Computed values

Task: estimate the DFT (LDA) result for In2PAs (P3m1).
Answer: cell volume per atom 25.8 A^3/atom

Q: What does DFT-PBEsol give for InNbO4 (Cmmm) (at 15 GPa)?
A: The cell volume per atom is 11.4 A^3/atom.
Experimentally, InNbO4 (P2/c) at ambient pressure has a volume of 11.96 Å³/atom (diffraction).

Q: What does r2SCAN+rVV10 give for SnMoS4 (P2/m)?
A: The cell volume per atom is 20.9 A^3/atom.

Task: estimate the BLYP result for B2 MgPd.
Answer: cell volume per atom 16.9 A^3/atom
Experimentally, it has a volume of 15.78 Å³/atom (diffraction).